formula & space group & case & functional & remark & result & lab value \\
\hline
monoclinic ZnY2O4 & C2/m & Ti substitutional on Y (TiY) (site 2 of 2), 1-in-8 replacement & RS-DDH & - & calculated maximum gap around the Fermi energy 2.280 eV; calculated HOMO-LUMO gap 1.970 eV; net spin magnetization integrated over the cell 1 μB; maximum spin magnetic moment on a single atom 0.071 μB & - \\
tetragonal Ir5W4Ta & P4/mmm & (110) surface, slab thickness = 5.9 Å & r²SCAN+rVV10 & - & density of states within about 0.2 eV of the Fermi energy 0.884 states/eV per atom & - \\
CuTa2O6 & P-1 & (100) surface, 7.3 Å film & r²SCAN+rVV10 & not the ground state & net magnetic moment μ 0.11 Bohr magnetons per atom & - \\
monoclinic Al5InP5Sb & Cm & As substitutional on P (AsP) (site 2 of 5), 1-in-15 replacement & HSE12s & - & calculated maximum gap around the Fermi energy 1.331 eV; calculated HOMO-LUMO gap 1.331 eV & - \\
alpha-GeSe & - & Rh substitutional on Ge (RhGe), 1-in-16 replacement & HSE06 & doubtful & calculated maximum gap around the Fermi energy 0.728 eV & undoped GeSe (Pnma): band gap 1.2 eV (optical) \\
hexagonal Zn3Au2PdZr3 & P-62m & neutral native Zn interstitial (Zn_i), 27-atom supercell, referenced to the pure elements & HSE06 & doubtful: it includes the strain energy of another functional's geometry & E_form 1.50 eV & - \\
cubic Cu4PdSb & F-43m & neutral Pd on the Sb site (PdSb), 24-atom supercell, referenced to the pure elements & PBEsol & - & E_form 0.16 eV & - \\
α-Pt2Si & - & Re substitutional on Pt (RePt), 1-in-16 replacement & r²SCAN+SOC & - & density of states within about 0.4 eV of the Fermi energy 0.255 states/eV per atom & - \\
Mg3HgS4 & Pmn21 & Bi substituting for Mg (site 2 of 2), 1 in 12 & HSE06 & - & calculated maximum gap around the Fermi energy 1.327 eV; calculated HOMO-LUMO gap 1.036 eV; net spin magnetization integrated over the cell 1 μB; maximum spin magnetic moment on a single atom 0.380 μB & - \\
Pt2PdNi4 & R3m & (11-20) surface, 5.3 Å film & r²SCAN & - & E_vac − EF 4.73 eV & - \\
monoclinic Zn6HgCdTe8 & Cm & neutral native Cd interstitial (Cd_i), 32-atom host supercell & PBEsol & - & calculated maximum gap around the Fermi energy 0.516 eV; calculated HOMO-LUMO gap 0.516 eV & - \\
hexagonal WV2 & P63/mmc & (10-10) surface, slab thickness = 4.2 Å & PBEsol+DMFT & - & largest long-lived d-shell local moment in the paramagnetic state 0.513 μB; largest unscreened (instantaneous) d-shell local moment 2.035 μB; ratio of the quasiparticle effective mass to the band mass 1.343 & - \\
Hf2Zr3Al & Amm2 & - & PBEsol & - & density of states within about 0.4 eV of the Fermi energy 0.908 states/eV per atom; ΔE_mix vs. P-62m Hf5Al and P-62m Zr5Al 1.389 meV per atom & - \\
hexagonal GaTi4GeN2 & P-6m2 & Pb substitutional on Ga (PbGa), 1-in-4 replacement & PBEsol & doubtful & substitution energy E_sub 1.21 eV & - \\
monoclinic AlIn3P3As & Cm & neutral missing As atom (VAs) (site 2 of 2), 32-atom host supercell & HSE06 & doubtful & net spin magnetization integrated over the cell 0.500 μB; maximum spin magnetic moment on a single atom 0.052 μB & - \\
rhombohedral TiHf6C7 & R-3m & neutral missing C atom (VC) (site 1 of 4), 42-atom host supercell & r²SCAN & - & density of states within about 0.4 eV of the Fermi energy 0.154 states/eV per atom & - \\
tetragonal Pd5Fe3 & P4/mmm & (110) surface, slab thickness = 3.8 Å & HSE06 & - & calculated E_gap 0.00 eV & - \\
tetragonal PdNbHf & P4/nmm & (100) surface, slab thickness = 6.8 Å & PBEsol & - & E_surf 2.43 J/m² & - \\
triclinic Cu13Pt2 & P-1 & (100) surface, slab thickness = 10.6 Å & HSE06 & - & E_vac − EF 4.39 eV & - \\
tetragonal La2SbSe & P4/mmm & neutral missing La atom (VLa) (next to 2 Sb and 4 Se), 32-atom supercell, referenced to the pure elements & r²SCAN & - & E_form 2.69 eV & - \\
orthorhombic Ga4Pt3IrLa2 & C222 & Zn substitutional on Ga (ZnGa) (site 2 of 3), 1-in-12 replacement & r²SCAN+SOC & - & density of states within about 0.4 eV of the Fermi energy 0.519 states/eV per atom & - \\
HfZr2NbTe8 & P-1 & neutral Te-on-Zr antisite, 24-atom cell & r²SCAN+D3(BJ) & - & density of states within about 0.4 eV of the Fermi energy 0.377 states/eV per atom & - \\
cubic Ti4MgO8 & F-43m & (001) surface, slab thickness = 12.6 Å & r²SCAN & - & E_surf 0.77 J/m² & - \\
tetragonal CuAgScY & P4mm & - & vdW-DF-cx & doubtful: it includes the strain energy of another functional's geometry & ΔEf -0.28 eV per atom & - \\
monoclinic Co3FeLa2As2N2 & Cm & - & PBEsol & - & net magnetic moment μ 0.23 Bohr magnetons per atom & - \\
orthorhombic Cd4SSe3 & Amm2 & neutral missing Cd atom (VCd) (next to 4 Se), 32-atom host supercell & PBEsol & doubtful & net spin magnetization integrated over the cell 0.421 μB; maximum spin magnetic moment on a single atom 0.055 μB & - \\
trigonal ZnC & P-3m1 & Si substitutional on C (SiC), 1-in-18 replacement & LDA & doubtful: it includes the strain energy of another functional's geometry & substitution energy E_sub 2.61 eV & - \\
monoclinic Sn2ZrSSe5 & Cm & free-standing 2D crystal, 1-layer-thick film & HSE12s & - & calculated minimum direct band gap 1.571 eV & - \\
V6WGe & Amm2 & - & HISS & - & density of states within about 0.4 eV of the Fermi energy 0.753 states/eV per atom & - \\
orthorhombic RhCo3Mg4Si2 & Amm2 & - & OFR2 & doubtful: it includes the strain energy of another functional's geometry & ΔEf -0.30 eV per atom & - \\
hexagonal ZnTi6As2 & P-62m & (10-10) surface, slab thickness = 17.8 Å & LDA & doubtful: it includes the strain energy of another functional's geometry & E_surf 2.19 J/m² & - \\
Sc3HfC2Sb2 & P3m1 & - & N12 & doubtful: it includes the strain energy of another functional's geometry & ΔEf -0.73 eV per atom & - \\